- AsSe2 (R-3m, #166): r2SCAN+D4 (remark: doubtful: it includes the strain energy of another functional's geometry) E_form 0.00 eV/atom
- CoScGeC (Pmc21, #26): DFT-r2SCAN D(E) averaged from about 0.4 eV below to about 0.4 eV above EF 0.529 states/eV per atom
- Ga2Cu3Pt2 (R3m, #160): DFT-PBEsol D(E) averaged from about 0.2 eV below to about 0.2 eV above EF 0.405 states/eV per atom
- PbPo (F-43m, #216): SCAN+rVV10 volume 48.0 Å^3/atom [observed: PbPo (Fm-3m): volume = 35.77 Å³/atom (diffraction)]
- AlV2C (R3m, #160): vdW-DF-cx (remark: doubtful: it includes the strain energy of another functional's geometry) E_form -0.58 eV/atom [observed: AlV2C (P63/mmc): formation enthalpy = -188 kJ/mol, or -0.488 eV per atom (give or take 0.037, at 298 K, from a reaction's equilibrium temperature)]
- Pt3O8 (R-3, #148), +1% biaxial strain in the (0001) plane: DFT (LDA) calculated Eg 0.00 eV
- In2BaO4 (P21/m, #11), -0.8% biaxial strain in the (100) plane: DFT-HSE06 calculated minimum vertical band gap 3.884 eV [observed: unstrained In2BaO4 (monoclinic, P21/c): band gap = 2.8 eV (powder, diffuse reflectance)]
- NbBi2KO6 (R3, #146): HSE06+BSE 50th-percentile optical transition energy 5.599 eV